| compound | symmetry | case | method | remark | result | lab value |
|---|---|---|---|---|---|---|
| Mn2AlGe | I4mm, tetragonal | - | PET-OMat-S (machine-learned potential) | - | Voigt–Reuss–Hill shear modulus 80.46 GPa; polycrystalline Young's modulus (Hill) 201.1 GPa; C11 258.5 GPa; C12 48.85 GPa; C13 83.67 GPa; C33 256.8 GPa | - |
| monoclinic ZrO2 | P21/c | - | GGA-PBEsol | doubtful: two programs disagree under PBEsol | mean atomic volume 11.6 Å³ per atom | volume 11.72 Å³/atom (diffraction) |
| KTe | Pbam, orthorhombic | -1.6% biaxial strain in the (001) plane | r²SCAN | - | unit-cell edge length a 5.534 angstrom; lattice constant b 10.65 angstrom; lattice parameter c 4.775 angstrom; D_calc 3.935 g/cc; average distance from each atom to its closest neighbor 3.143 angstrom; shortest Te–X distance (X in the first shell) 2.854 angstrom | - |
| Mg2PtCu | P4/mmm, tetragonal | - | TM | - | mean atomic volume 15.1 Å³ per atom | - |